DFT results

compound  symmetry  system  experiment  method  result
HfV3O8  Cm  -  -  r2SCAN meta-GGA  lattice constant a 12.32 Å; lattice constant b 3.762 Å; lattice constant c 6.551 Å
monoclinic manganese platinum selenide MnPt2Se6  C2/m, #12  -  -  r²SCAN+rVV10  lattice constant a 15.68 Å; lattice constant b 3.651 Å; lattice constant c 7.213 Å; density 7.574 g/cm³; mean distance to the nearest neighbour 2.495 Å; β of the conventional cell 102.6 °
RuIr3  I4/mmm  Pt substituting for Ir (site 2 of 2), 1 in 24  -  r2SCAN meta-GGA  lattice constant a 3.829 Å; lattice constant c 7.664 Å; mean distance from the doped site to its 12 nearest neighbours 2.726 Å; change in volume per atom 0.231 %
CaIrB  C2/m  -  -  r2SCAN meta-GGA  lattice constant a 6.987 Å; lattice constant b 8.903 Å; lattice constant c 6.923 Å; density 7.500 g/cm³; mean distance to the nearest neighbour 2.337 Å; β of the conventional cell 90.58 °
rhombohedral Al4CdSb4S  R3m, #160  -  -  r2SCAN meta-GGA  lattice constant a 4.345 Å; lattice constant c 52.73 Å
M'-TaYO4  -  -  a = 5.11, c = 5.292 Å (XRD, on the paper's own axes)  GGA-PBEsol  lattice constant a 5.100 Å; lattice constant b 5.419 Å; lattice constant c 5.284 Å
cubic TaNiCuZn intermetallic  F-43m, #216  substitutional gold on the zinc site (Au_Zn), on 1 of 8 sublattice sites  -  r2SCAN meta-GGA  lattice constant a 5.961 Å; mean distance from the doped site to its 8 nearest neighbours 2.649 Å; change in volume per atom 0.815 %
monoclinic In2Ge2O7  -  -  a = 6.647, b = 8.773, c = 4.918 Å (300 K, X-ray diffraction, on the paper's own axes)  HSE06 hybrid DFT  lattice constant a 6.678 Å; lattice constant b 8.843 Å; lattice constant c 4.951 Å; β of the conventional cell 102.6 °
tetragonal VCr2Mn intermetallic  I4/mmm, #139  -  -  GGA-PBEsol  lattice constant a 3.996 Å; lattice constant c 11.32 Å; density 7.713 g/cm³; mean distance to the nearest neighbour 2.441 Å; shortest distance between two atoms 2.441 Å
YPt2Cu  I4/mmm  Ta substituting for Y, 1 in 8  -  r2SCAN meta-GGA  lattice constant a 4.116 Å; lattice constant c 7.868 Å; mean distance from the doped site to its 12 nearest neighbours 2.773 Å; change in volume per atom -1.566 %
TiCo2Ge  Fm-3m  -  a = 5.823 Å (MnCu2Al type, x-ray diffraction)  GGA-PBEsol  lattice constant a 5.765 Å; density 8.261 g/cm³; mean distance to the nearest neighbour 2.497 Å; shortest distance between two atoms 2.497 Å
monoclinic Ag4Pt8Se15S  Pm, #6  -  -  r2SCAN meta-GGA  lattice constant a 7.624 Å; lattice constant b 7.569 Å; lattice constant c 10.72 Å
L12 TiPt3  Pm-3m  Au substituting for Ti, 1 in 8  -  r2SCAN meta-GGA  lattice constant a 3.927 Å; mean distance from the doped site to its 12 nearest neighbours 2.841 Å; change in volume per atom 0.487 %
tetragonal VFeRh14 intermetallic  P4/mmm, #123  -  -  r2SCAN meta-GGA  lattice constant a 5.369 Å; lattice constant c 7.547 Å
cubic Au  Im-3m, #229  -  -  GGA-PBEsol  lattice constant a 3.244 Å
orthorhombic SiS2  -  substitutional tungsten on the silicon site (W_Si), on 1 of 16 sublattice sites  -  r²SCAN+rVV10  lattice constant a 5.515 Å; lattice constant b 9.585 Å; lattice constant c 5.566 Å; mean distance from the doped site to its 4 nearest neighbours 2.262 Å; change in volume per atom 0.859 %